HfZr3N4 (space group #164), (10-11)-oriented surface / r²SCAN / E_surf: 2.21 J/m²
Ba2Sn (space group #62) / r2SCAN+rVV10 / modulus of rigidity: 12 GPa / modulus of elasticity in tension: 30 GPa
TmMn2O5 (space group #55) / r2SCAN+U (remark: 4f moments left out) / highest magnetic moment on any atom: 3.27 μB / saturation magnetization: 0.00 T / energy of the lowest non-ferromagnetic order relative to the ferromagnetic state: -8 meV per magnetic atom
Ta6ReAu (space group Pm-3), (110) surface / r2SCAN+rVV10 / work function Φ: 4.24 eV
Hf2CN (space group #166), O_i / r²SCAN / E_b of one added O atom: 0.73 eV / effective volume of one added oxygen atom: 11.9 Å^3 / net cell magnetic moment change ΔM for one added O atom: 0.00 μB
Cd2NiTeO6 (space group #14) / r2SCAN+U / volume per atom: 11.4 Å³ per atom
Li2Ag6Al (space group P42/mnm), (001) surface / r²SCAN / work function Φ: 3.90 eV
Sr7GaRu8F48 (space group #1) / r²SCAN / K_0: 42 GPa
NaGaP (space group #12) / r2SCAN+rVV10 / computed E_g (direct): 1.11 eV
TiCoNi2 (space group #63) / r²SCAN / average energy of a set of vacancies: 1.93 eV
Ti2InN (space group #194), Se_i / r²SCAN / net cell magnetic moment change ΔM for one added Se atom: 0.00 μB
PdCrO2 delafossite / r²SCAN / highest magnetic moment on any atom: 2.34 μB / saturation magnetization: 0.00 T / abs(P(E_F)): 0.00 % / energy of the lowest non-ferromagnetic order relative to the ferromagnetic state: -38 meV per magnetic atom; vs expt.: ordered moment = 2.2 μB (delafossite, single crystal, for Cr, 2 K, single-crystal neutron diffraction)